Experiment gives unstrained Li2Si3O7 (Pbcm) a volume of 11.95 Å³/atom (298 K, diffraction). Within PET-OMat-S (machine-learned potential), Li₂Si₃O₇ (Pbcm) (uniaxial [100] strain of -0.8%) is found to have a volume of 12.3 Å³/atom.
HfS₃ (P2₁/m) (uniaxial [010] strain of -0.5%) was studied in HSE06+D3, where its longest Hf bond length in the first coordination shell equals 2.696 angstrom and its average transverse strain equals 0.136 %.
Within PBEsol+D3, C16F8I2 (P21/c) (at 8 GPa) is found to have a directionally averaged hole effective mass (harmonic mean) of 1.603 m_0.
Within r2SCAN+rVV10, ZrTiTe₄ (P2/m) (biaxially strained by +2.4% in the (100) plane) (remark: doubtful: the average over energy may be far from the value at the Fermi level itself, and can even change the other way) is found to have an electronic density of states near the Fermi level (within about 0.2 eV) of 0.325 states/eV per atom.
Br (Cmce) was studied in G0W0+BSE, where its Eb^exc of the direct-exciton ground state equals 0.724 eV.
Within DFT (LDA), U₂Cu₂In (P4/mbm) (remark: not the ground state) is found to have an electronic density of states near the Fermi level (within about 0.2 eV) of 2.255 states/eV per atom, a spin polarization near the Fermi level of 62.06 % and a largest local magnetic moment (spin contribution) of 2.047 μB.
Within PBEsol+U, Mg₃ZnV₂O₈ (R3̄m) (uniaxial [0001] strain of +2.4%) is found to have a largest local magnetic moment (spin contribution) of 1.156 μB.
Within DFT (r2SCAN), Sr3C (Cmme) is found to have a formation enthalpy of 0.50 eV per atom.